- trigonal NaRhS2 (P-3m1, trigonal): PET-OMat-S (machine-learned potential) bulk modulus B0 68 GPa
- hexagonal AlYZn4 (P6/mmm, hexagonal): MS2 calculated energy gap 0.00 eV
- MoWSi4 (Cmmm): r2SCAN+SOC electronic DOS in a window of about ±0.2 eV centered on the Fermi energy 0.069 states/eV per atom
- K2CdZrO4 (I-4): DFT-PBEsol V/N 18.6 Å^3/atom
- orthorhombic MoTi3N4 (Pmmm, orthorhombic): GFN1-xTB (tight binding) V/N 9.1 Å^3/atom
- SrPbF6 (R-3): SG4 (remark: without LO-TO splitting) highest Γ-point phonon frequency 535 cm⁻¹
- orthorhombic Zr2TiCo6Sn3 (Immm, orthorhombic): vdW-DF-cx electronic DOS in a window of about ±0.4 eV centered on the Fermi energy 0.521 states/eV per atom, spin polarization near EF -0.43 %, largest local spin magnetic moment μ_spin 1.065 μ_B
- alpha-SnS (Pnma, orthorhombic), uniaxial strain ε = -2.25% along [010]: DFT-r2SCAN lowest ω_opt(Γ) (< 0 if imaginary) 37.28 cm⁻¹
- B11 TiCu, biaxial ε∥ = -2.4%, (100) plane: EAM (force field) elastic strain energy 1.797 meV/atom, average in-plane stress (σxx + σyy)/2 (tensile > 0) -0.759 GPa
- rhombohedral SrPtCuZn (R3m, rhombohedral), ε = +2.4% along [1-100], all other strain components zero: DFT-PBEsol electronic DOS in a window of about ±0.2 eV centered on the Fermi energy 0.399 states/eV per atom, mean Fermi velocity ⟨vF⟩ 6.189 10⁵ m/s, elastic strain energy 5.225 meV/atom, σ_uniaxial (tensile > 0) 3.198 GPa
- B2 CoAl (Pm-3m, cubic), biaxial ε∥ = +2%, (111) plane: DFT-PBEsol (remark: without LO-TO splitting) highest Γ-point phonon frequency 349 cm⁻¹
- orthorhombic CaIn2O4 (Cmcm, orthorhombic): DFT-HSE06 calculated minimum direct band gap 3.360 eV; vs measured: CaIn2O4 (orthorhombic, Pnma): band gap = 3.88 eV (powder, diffuse reflectance)
- MnRh2Al3 (P4/mmm), +1.5% biaxial strain in the (001) plane, other dimensions held: DFT-r2SCAN (remark: without LO-TO splitting) highest Γ-point phonon frequency 383 cm⁻¹
- tetragonal MgAuZn2 (I-4m2, tetragonal): DFT-r2SCAN orientationally averaged ρλ figure of merit 10.95 10⁻¹⁶ Ω m², ρ0λ within the basal plane 10.32 10⁻¹⁶ Ω m², c-axis resistivity–mean free path product 12.45 10⁻¹⁶ Ω m², ν_VRH 0.369, speed of sound (longitudinal, polycrystalline) 3.725 km s⁻¹, isotropic aggregate VS 1.696 km s⁻¹
- tetragonal YPt6Sb (P4/mmm, tetragonal): DFT-r2SCAN V/N 16.9 Å^3/atom
- rhombohedral In4Al3As2Sb5 (R3m, rhombohedral), ε = +3% along [0001], all other strain components zero: DFT-PBEsol lowest ω_opt(Γ) (< 0 if imaginary) 22.97 cm⁻¹
- rhombohedral NaZr2AsTe2 (R-3m, rhombohedral): DFT-r2SCAN lowest ω_opt(Γ) (< 0 if imaginary) 76.34 cm⁻¹
- cubic Sr4Zr3PbO12 (Im-3m, cubic): evGW0@PBEsol calculated minimum direct band gap 4.222 eV
- ScRh2NiB (P4/mmm): DFT (LDA) formation energy per atom -0.72 eV per atom
- trigonal HfTiSe2Te2 (P3m1, trigonal): HSE06+D3(BJ) calculated energy gap 0.00 eV
- LaInSe2 (R3m): PET-OMat-S (machine-learned potential) lowest ω_opt(Γ) (< 0 if imaginary) 39.67 cm⁻¹
- tetragonal LaYCu2 (P4/mmm, tetragonal): DFT-PBEsol electronic DOS in a window of about ±0.2 eV centered on the Fermi energy 0.863 states/eV per atom, Voigt–Reuss–Hill shear modulus 24.60 GPa, VRH-averaged elastic modulus E 65.91 GPa, c11 90.46 GPa, c12 55.30 GPa, c13 55.99 GPa
- BiSeI (C2/m): r2SCAN+D3(BJ) formation energy per atom -0.60 eV per atom; vs measured: BiSeI (Pnma): formation enthalpy = -27.2 kcal/mol, or -0.393 eV/atom (vapour pressure measurement)
- Zr3Ta6BC2 (C2/m): PET-MAD-S 1.6 (machine-learned potential) formation energy per atom -0.36 eV per atom
- hexagonal SnPt3Ge2 (P6/mmm, hexagonal): HSEsol calculated energy gap 0.00 eV
- rhombohedral Ag2HfWO6 (R-3, rhombohedral): DFT-PBEsol formation energy per atom -1.90 eV per atom
- orthorhombic Au5Cu (Pmmm, orthorhombic): PET-MAD-S 1.6 (machine-learned potential) V/N 16.8 Å^3/atom
- CdZnSi2As4 (I-4), -1% biaxial strain in the (100) plane: PBE0 calculated energy gap 2.36 eV
- Mg3ZnO4 (P4/mmm), -4.5% uniaxial strain along [100]: PBEsol on HSE06 bands + spin-orbit coupling direction-averaged μe at 300 K 234.6 cm²/(V s), electron mobility parallel to the applied stress at 300 K 240.4 cm²/(V s), average μe perpendicular to the stress direction at T = 300 K 231.7 cm²/(V s)
- InAlTe2 (I4/mcm): AK13 (remark: doubtful: the gap is so narrow that the bands may be inverted) direction-averaged hole mass mh (harmonic mean) 0.328 m₀
- SrCa3Ag6Ge2 (R3m): r2SCAN+SOC V/N 22.6 Å^3/atom
- rhombohedral GeSbSe3 (R-3, rhombohedral): DFT (LDA) (remark: without LO-TO splitting) highest Γ-point phonon frequency 314 cm⁻¹